Computed values

crystal & space group & case & theory & remark & result & experiment \\
\hline
GST124 & - & Cd-on-Sb substitution (CdSb) (site 1 of 2) in a sheet, 1 in 8 & HSE03 & - & calculated largest Eg near the Fermi energy 0.631 eV; calculated energy of the lowest unoccupied state relative to the highest occupied state 0.000 eV & - \\
tetragonal perovskite O₃PbV & - & - & PBE & - & calculated largest Eg near the Fermi energy 0.774 eV; calculated energy of the lowest unoccupied state relative to the highest occupied state 0.471 eV & - \\
rhenium nitride tetrachloride & I4, No. 79 & neutral O interstitial (Oᵢ), 24-atom cell & PBEsol & - & calculated largest Eg near the Fermi energy 0.733 eV; calculated energy of the lowest unoccupied state relative to the highest occupied state 0.733 eV & - \\
SnSi4C5 & I-4 & neutral Sn-on-Si antisite, 30-atom cell & LDA & - & calculated largest Eg near the Fermi energy 1.542 eV; calculated energy of the lowest unoccupied state relative to the highest occupied state 1.542 eV & - \\
wurtzite gallium nitride & - & neutral Ga-on-N antisite defect (GaN), under +0.75% of biaxial strain in the (0001) plane, 36-atom cell & PBE & - & calculated largest Eg near the Fermi energy 0.895 eV; calculated energy of the lowest unoccupied state relative to the highest occupied state 0.000 eV & undoped GaN (P63mc): band gap 3.4 eV (bulk) \\
Ba2HfZrO6 & Fm-3m & Cs substituting for Ba, 1 in 8 & optB88-vdW & - & calculated largest Eg near the Fermi energy 3.335 eV; calculated energy of the lowest unoccupied state relative to the highest occupied state 0.000 eV & - \\
strontium nitride chloride & R3̄m, No. 166 & - & HSE06@PBE & - & calculated largest Eg near the Fermi energy 2.948 eV; calculated energy of the lowest unoccupied state relative to the highest occupied state 2.948 eV & - \\
PbCaTi2O6 & Pmm2 & F substituting for O (site 2 of 4), 16.7% F & PBEsol & doubtful: the moment doesn't fit the electron count, so bands are partly filled on this k-mesh & calculated largest Eg near the Fermi energy 2.254 eV; calculated energy of the lowest unoccupied state relative to the highest occupied state 0.000 eV & - \\
AlAsGaSb & R3m, No. 160 & under +0.8% of biaxial strain in the (0001) plane (on the ordered crystal's own axes) & PBE0 & - & calculated largest Eg near the Fermi energy 1.664 eV; calculated energy of the lowest unoccupied state relative to the highest occupied state 1.664 eV & - \\
Na2PdC2 & P-3m1 & Rh substituting for Pd, 1 in 6 & HSE06 & doubtful & calculated largest Eg near the Fermi energy 0.831 eV & undoped Na2PdC2 (P-3m1): smallest direct gap 2.09 eV (powder, diffuse reflectance) \\
Ge5SiN8 & Pm & In substituting for Ge (site 3 of 5), 20% In & HSE06+D3(BJ) & doubtful: the run may have ended in a false, metastable or unconverged electronic or spin state & calculated largest Eg near the Fermi energy 2.130 eV; calculated energy of the lowest unoccupied state relative to the highest occupied state 0.000 eV; net spin magnetization integrated over the cell 0.250 μ_B; highest spin moment of any atom 0.296 μ_B & - \\
Ba₃SSe₂ & P6̄m2, No. 187 & neutral Ba vacancy (VBa) (site 2 of 4), 36-atom cell & RPBE & doubtful: the moment doesn't fit the electron count, so bands are partly filled on this k-mesh & calculated largest Eg near the Fermi energy 2.176 eV; calculated energy of the lowest unoccupied state relative to the highest occupied state 0.000 eV & - \\
rutile (titanium dioxide) & - & - & MS2 & - & calculated largest Eg near the Fermi energy 2.208 eV; calculated energy of the lowest unoccupied state relative to the highest occupied state 2.208 eV & band gap 3.0 eV (rutile, bulk) \\
trirutile-type magnesium tantalate & - & neutral O vacancy (VO) (site 2 of 2), 36-atom cell & PBE0@PBE & - & calculated largest Eg near the Fermi energy 3.207 eV; calculated energy of the lowest unoccupied state relative to the highest occupied state 2.335 eV & MgTa2O6 (P42/mnm): optical gap 4.28 eV (at an unstated temperature, from the absorption edge in transmission, on a single crystal) \\
BiKTe₂ & R3̄m, No. 166 & As-on-Te substitution (AsTe), under -0.8% of biaxial strain in the (0001) plane, 1 in 14 & PBE & - & calculated largest Eg near the Fermi energy 1.017 eV; calculated energy of the lowest unoccupied state relative to the highest occupied state 0.000 eV & - \\
Br₃H₂KO & Pc, No. 7 & neutral Br vacancy (VBr) (site 3 of 3), 28-atom cell & PBEsol & - & calculated largest Eg near the Fermi energy 1.886 eV; calculated energy of the lowest unoccupied state relative to the highest occupied state 0.766 eV & - \\